{"formula": "Ti2FeNi9", "sg": "P4/mmm", "xc": "DFT-HSE06", "calculated band gap [eV]": 0.0}
{"formula": "Sc2GeSe4", "sg": "C2/m", "xc": "DFT-HSE06", "volume per atom [A^3/atom]": 25}
{"formula": "CsHgN3O6", "sg": "R3", "xc": "DFT-HSE06", "remark": "doubtful", "hole effective mass (harmonic mean over directions) [mₑ]": 1.247}
{"formula": "K3AsP2", "sg": "C2/c", "case": "+0.8% uniaxial strain along [100]", "xc": "DFT-HSE06", "calculated band gap [eV]": 1.2}
{"formula": "wurtzite CdS", "xc": "PBEsol+SOC", "calculated smallest direct gap [eV]": 0.988, "experiment": "band gap 2.42 eV"}
{"formula": "LaAgGa2Al", "sg": "I-4m2", "xc": "DFT-r2SCAN", "lattice parameter along the a axis [Å]": 4.304, "unit-cell parameter c [Å]": 11.04, "density [g/cc]": 6.711, "mean nearest-neighbor separation [Å]": 2.709}
{"formula": "Cu2Se3", "sg": "R-3m", "xc": "r2SCAN+D3(BJ)", "density [g/cc]": 6.967, "mean nearest-neighbor separation [Å]": 2.466, "lattice parameter along the a axis [Å]": 3.631, "unit-cell parameter c [Å]": 22.80, "mean first-shell distance at the Se site [Å]": 2.509}
{"formula": "V5Nb3", "sg": "P4/mmm", "xc": "PET-OMAD-S (machine-learned potential)", "elastic stiffness coefficient c11 [GPa]": 216.3, "elastic stiffness coefficient c12 [GPa]": 131.0, "elastic stiffness coefficient c13 [GPa]": 121.3, "elastic stiffness coefficient c33 [GPa]": 217.5, "elastic stiffness coefficient c44 [GPa]": -1.12}
{"formula": "Re2S2SeTe", "case": "two-dimensional (2D) nanosheet, on the lattice of W2S2SeTe", "xc": "DFT-r2SCAN", "mean nearest-neighbor separation [Å]": 2.455, "out-of-plane distance between the outermost atoms [Å]": 3.366, "Re-site bond length averaged over the 6 nearest neighbours [Å]": 2.521}
{"formula": "Mn3Pb", "sg": "Pm-3m", "xc": "DFT-r2SCAN", "remark": "not the ground state; doubtful", "Debye temperature from elastic wave velocities [K]": 224.2}
{"formula": "ReMoVSe5Te", "sg": "Cm", "case": "+5.4% shear strain between [010] and [100]", "xc": "HSE06+D3", "mean nearest-neighbor separation [Å]": 2.480, "shortest Re–neighbor distance in the first coordination shell [Å]": 2.471, "longest Re–X distance (X = first-shell neighbor) [Å]": 2.496}
{"formula": "La2NiAlO6", "sg": "R-3", "xc": "HSE12", "remark": "doubtful: the run may have ended in a false, metastable or unconverged electronic or spin state", "calculated band gap [eV]": 0.0}
{"formula": "BaSrHgPb", "sg": "F-43m", "xc": "DFT (LDA)", "incompressibility [GPa]": 35}
{"formula": "Sb3Ga3N5As", "sg": "P3m1", "case": "+0.5% biaxial strain in the (0001) plane", "xc": "r2SCAN+rVV10", "electronic density of states near the Fermi level (within about 0.4 eV) [states/eV per atom]": 0.211}
{"formula": "ScCoF6", "sg": "R-3", "xc": "DFT (LDA)", "remark": "doubtful: the average over energy may be far from the value at the Fermi level itself, and can even change the other way", "electronic density of states near the Fermi level (within about 0.2 eV) [states/eV per atom]": 0.913}
{"formula": "Mg4Hg2STe5", "sg": "P3m1", "case": "at 2 GPa", "xc": "TM", "electronic density of states near the Fermi level (within about 0.4 eV) [states/eV per atom]": 0.266}
{"formula": "NdAgSeTe", "sg": "R-3m", "xc": "DFT-PBEsol", "magnetic moment [Bohr magnetons per atom]": 0.8}
{"formula": "Cs2CrClBr5", "sg": "I4mm", "case": "+2.4% biaxial strain in the (001) plane", "xc": "DFT-r2SCAN", "magnetic moment [Bohr magnetons per atom]": 0.2}
{"formula": "C6H8O4", "sg": "P1", "case": "at 1 GPa", "xc": "rVV10", "hole effective mass (harmonic mean over directions) [mₑ]": 4.264}
{"formula": "β-Si3N4", "sg": "P63/m", "case": "-2.4% uniaxial strain along [0001], other dimensions held", "xc": "DFT-PBEsol", "frequency of the lowest Γ-point optical mode (negative values denote imaginary frequencies) [1/cm]": 176.3, "mean high-frequency relative permittivity": 4.278, "long-wavelength index of refraction (isotropic average)": 2.068, "birefringence Δn (ne − no)": 0.004, "experiment": "unstrained Si3N4 (P63/m): electronic permittivity 4; unstrained Si3N4 (β, P63/m): refractive index 2.05 (at 589 nm, least principal value)"}
{"formula": "La2Ru3Pd4", "sg": "Fmmm", "xc": "MACE-MPA-0 (machine-learned potential)", "remark": "without LO-TO splitting", "highest optical phonon frequency at Γ [1/cm]": 214}
{"formula": "RhCd3Cu4", "sg": "I4/mmm", "xc": "HISS", "electronic density of states near the Fermi level (within about 0.2 eV) [states/eV per atom]": 0.244}
{"formula": "VAu2", "sg": "Cmcm", "case": "-4.5% uniaxial strain along [100], other dimensions held", "xc": "DFT-r2SCAN", "electronic density of states near the Fermi level (within about 0.4 eV) [states/eV per atom]": 0.633, "largest atomic spin magnetic moment [μ_B]": 2.053}
{"formula": "Ba2Cu2Cd2O5", "sg": "C2/m", "xc": "DFT-PBEsol", "hole effective mass (harmonic mean over directions) [mₑ]": 3.069, "Voigt–Reuss–Hill shear modulus [GPa]": 29.71, "E_Hill [GPa]": 80.05, "Poisson's ratio (Voigt–Reuss–Hill average)": 0.347, "polycrystalline longitudinal elastic wave velocity vl [km s⁻¹]": 4.209}